When yttrium selenide fluoride (space group P63/mmc, no. 194) is calculated with an estimate of Ce³⁺'s light (PBEsol ΔSCF and a learned potential's force constants), the estimated Stokes shift of Ce³⁺ is 0.26 eV and the estimated width of each of Ce³⁺'s two emission bands at 300 K is 195 meV.

When Gd3YO6 (space group R-3, no. 148) is calculated with an estimate of Ce³⁺'s light (r²SCAN+U ΔSCF and a learned potential's force constants), the estimated Stokes shift of Ce³⁺ is 0.30 eV and the estimated width of each of Ce³⁺'s two emission bands at 300 K is 238 meV.